First-principles data

compound & space group & system & experiment & method & remark & result \\
\hline
kesterite SnZnCu$_{2}$Se$_{4}$ & - & - & thermal conductivity = 3.75 W/(m K) (at slightly above 300 K, on a pressed powder), thermal conductivity = 3.2 W/(m K) & PET-OMAD-S (machine-learned potential) & - & average lattice thermal conductivity at 300 K 6.414 W/(m K); κ$_{lat}$ ⊥ c at 300 K 6.300 W/(m K); c-axis phonon thermal conductivity κ$_{ph}$ at T = 300 K 6.643 W/(m K); isotropic average of the lattice thermal conductivity tensor at 300 K in the absence of isotopic disorder 6.497 W/(m K) \\
Mg3ZnO4 & P4/mmm & - & - & r2SCAN meta-GGA & - & average lattice thermal conductivity at 300 K 22.02 W/(m K); κ$_{lat}$ ⊥ c at 300 K 24.59 W/(m K); c-axis phonon thermal conductivity κ$_{ph}$ at T = 300 K 16.87 W/(m K); isotropic average of the lattice thermal conductivity tensor at 300 K in the absence of isotopic disorder 22.84 W/(m K) \\
ordered AlP$_{0.25}$As$_{0.75}$ & Amm2 & at a pressure of 6 GPa & - & PET-OMAD-S (machine-learned potential) & - & average lattice thermal conductivity at 300 K 32.52 W/(m K); isotropic average of the lattice thermal conductivity tensor at 300 K in the absence of isotopic disorder 32.52 W/(m K) \\
AlAgO$_{2}$ & P6$_{3}$/mmc & - & - & r2SCAN meta-GGA & - & average lattice thermal conductivity at 300 K 43.57 W/(m K); κ$_{lat}$ ⊥ c at 300 K 46.74 W/(m K); c-axis phonon thermal conductivity κ$_{ph}$ at T = 300 K 37.23 W/(m K); isotropic average of the lattice thermal conductivity tensor at 300 K in the absence of isotopic disorder 44.13 W/(m K) \\
In4AlPBi4 & I-4m2 & - & - & r2SCAN meta-GGA & doubtful; metallic, and in good metals electrons carry most of the heat; the lattice part leaves out scattering by electrons, so may be too high & average lattice thermal conductivity at 300 K 3.710 W/(m K); κ$_{lat}$ ⊥ c at 300 K 4.389 W/(m K); isotropic average of the lattice thermal conductivity tensor at 300 K in the absence of isotopic disorder 3.712 W/(m K) \\
ordered Mg$_{0.2}$Zn$_{0.8}$O & I4/mmm & (100) biaxial strain, ε = +1.5% & - & PET-OMAD-S (machine-learned potential) & - & average lattice thermal conductivity at 300 K 5.568 W/(m K); κ$_{lat}$ ⊥ c at 300 K 6.031 W/(m K); isotropic average of the lattice thermal conductivity tensor at 300 K in the absence of isotopic disorder 5.607 W/(m K) \\
ZnCdLi$_{2}$Sb$_{2}$ & R3m & - & - & r2SCAN meta-GGA & - & average lattice thermal conductivity at 300 K 3.644 W/(m K); κ$_{lat}$ ⊥ c at 300 K 3.736 W/(m K); c-axis phonon thermal conductivity κ$_{ph}$ at T = 300 K 3.461 W/(m K); isotropic average of the lattice thermal conductivity tensor at 300 K in the absence of isotopic disorder 3.691 W/(m K) \\
ordered Mg$_{0.8}$Zn$_{0.2}$O & Immm & at a pressure of 6 GPa & - & PET-OMAD-S (machine-learned potential) & - & average lattice thermal conductivity at 300 K 20.68 W/(m K); isotropic average of the lattice thermal conductivity tensor at 300 K in the absence of isotopic disorder 21.77 W/(m K) \\
zinc-blende ZnSe & F-43m & - & thermal conductivity = 18 W/(m K) (cubic, single crystal) & DFT (PBEsol) & - & average lattice thermal conductivity at 300 K 19.51 W/(m K); isotropic average of the lattice thermal conductivity tensor at 300 K in the absence of isotopic disorder 20.53 W/(m K) \\
AlGa$_{2}$P$_{3}$ & I$\bar{4}$m2 & at a pressure of 3 GPa & - & PET-OMat-S+D3(BJ) (machine-learned potential) & - & average lattice thermal conductivity at 300 K 50.13 W/(m K); κ$_{lat}$ ⊥ c at 300 K 54.07 W/(m K); isotropic average of the lattice thermal conductivity tensor at 300 K in the absence of isotopic disorder 51.53 W/(m K) \\
ordered Ba$_{0.25}$Sr$_{0.75}$O & P6$_{3}$/mmc & - & - & DFT (PBEsol) & - & average lattice thermal conductivity at 300 K 3.549 W/(m K); κ$_{lat}$ ⊥ c at 300 K 3.164 W/(m K); c-axis phonon thermal conductivity κ$_{ph}$ at T = 300 K 4.318 W/(m K); isotropic average of the lattice thermal conductivity tensor at 300 K in the absence of isotopic disorder 3.555 W/(m K) \\
AlSb & F-43m & - & thermal conductivity = 57 W/(m K) (zincblende, 298 K) & r2SCAN meta-GGA & - & average lattice thermal conductivity at 300 K 62.37 W/(m K); isotropic average of the lattice thermal conductivity tensor at 300 K in the absence of isotopic disorder 66.05 W/(m K) \\